- BAl7N8 (P3m1): DFT (PBEsol) theoretical lowest direct band-gap energy E_dir 4.041 eV
- farringtonite Mg3P2O8 (P2_1/c), [100], [010] shear strain component = +3%: HSE06@PBE theoretical lowest direct band-gap energy E_dir 6.935 eV
- Ba2HfPbO6 (P4/mmm), pressure: 2.5 GPa: HSE06 hybrid DFT theoretical lowest direct band-gap energy E_dir 2.231 eV
- Ge2Si3 (C2/m): GW (G₀W₀@PBE) theoretical lowest direct band-gap energy E_dir 1.210 eV
- PbTiO3 (Pm-3m), on the lattice of PbHfO3: revPBE theoretical lowest direct band-gap energy E_dir 1.733 eV
- Au8O3S (P-42m), +0.8% biaxial strain in the (001) plane: PW91 theoretical lowest direct band-gap energy E_dir 0.482 eV
- Cd2SeTe (P3m1): HSE06 hybrid DFT theoretical lowest direct band-gap energy E_dir 0.857 eV
- GaAlSb2 (R3m): PBE+D3(BJ)+SOC (remark: doubtful: the gap is so narrow that the bands may be crossed or inverted) theoretical lowest direct band-gap energy E_dir 0.024 eV
- SnSi4C5 (Cm): PBE0+D3(BJ)-ATM theoretical lowest direct band-gap energy E_dir 2.907 eV
- Mg4GeSiO8 (P3m1), (0001)-plane biaxial strain: +3%: HSE06@PBE theoretical lowest direct band-gap energy E_dir 5.384 eV
- ZrTi3O8 (P2): HSEsol theoretical lowest direct band-gap energy E_dir 4.363 eV
- BaCd2P2 (P-3m1): DFT (PBEsol) theoretical lowest direct band-gap energy E_dir 0.601 eV [experiment: band gap = 1.46 eV (powder, photoluminescence)]
- In6PAs5 (Cm), (100)-plane biaxial strain: -4.5%: HSE06 hybrid DFT theoretical lowest direct band-gap energy E_dir 0.592 eV
- Ga2S2Te (I41md): HSE06@PBE theoretical lowest direct band-gap energy E_dir 2.916 eV
- 24R-carborundum, [1-100], [0001] shear strain component = +4.5%: GFN1-xTB (tight binding) theoretical lowest direct band-gap energy E_dir 2.716 eV [experiment: unstrained SiC (3C, F-43m): smallest direct gap = 6.0 eV (298 K)]
- cubic perovskite yttrium monoaluminate (Pm-3m), pressure: 5 GPa: DFT (PBEsol) theoretical lowest direct band-gap energy E_dir 3.452 eV
- AlCdInO4 (R3m), at 7.5 GPa: HSEsol theoretical lowest direct band-gap energy E_dir 2.701 eV
- CsRbYTlCl6 (F-43m), with the lattice vectors of CsRbScTlCl6: PBE0 theoretical lowest direct band-gap energy E_dir 5.244 eV
- barium indium niobate (P4/mmm): HSE06@PBE theoretical lowest direct band-gap energy E_dir 3.412 eV
- ScGeBiTe4, nanosheet: r2SCAN meta-GGA theoretical lowest direct band-gap energy E_dir 1.046 eV
- 1T-hafnium(IV) selenide: HSE06 hybrid DFT theoretical lowest direct band-gap energy E_dir 2.188 eV [experiment: smallest direct gap = 2.02 eV (1T, reflectivity)]
- Al7As4Sb3 (R3m): DFT (PBE) theoretical lowest direct band-gap energy E_dir 0.496 eV
- lead(II) selenite (P2_1/m), (001)-plane biaxial strain: +0.8%: rVV10 theoretical lowest direct band-gap energy E_dir 2.704 eV [experiment: unstrained PbSeO3 (P21/m): band gap = 3.17 eV]
- LiMgF3 (Pm-3m): DFT (PBE) theoretical lowest direct band-gap energy E_dir 6.457 eV
- Ga5AlP6 (P3m1): HSE06@PBE theoretical lowest direct band-gap energy E_dir 2.562 eV
- SnGeTe2 (Cm): PW91 theoretical lowest direct band-gap energy E_dir 0.474 eV
- SnMgO2, nanosheet, uniaxial Δa/a0 = -3%, with a the shortest lattice vector: HSEsol theoretical lowest direct band-gap energy E_dir 3.813 eV
- GaAlN2 (Pmn2_1), pressure: 2 GPa: HSE06@PBE theoretical lowest direct band-gap energy E_dir 4.369 eV
- wurtzite zinc monoselenide, ε_biax = +3% in the (0001) plane, all other strains zero: PBEsol+D3 theoretical lowest direct band-gap energy E_dir 1.240 eV [experiment: unstrained ZnSe (wurtzite, P63mc): band gap = 2.8 eV (0 K, direct)]
- MoWO6 (P4mm), under uniaxial strain of +3% in the [100] direction: HSE06@PBE theoretical lowest direct band-gap energy E_dir 1.769 eV
- Zn2SSe (P3m1), (0001)-plane biaxial strain: -1%: mBJ theoretical lowest direct band-gap energy E_dir 2.972 eV
- MgZnSSe (P3m1): HSE06@PBE theoretical lowest direct band-gap energy E_dir 3.146 eV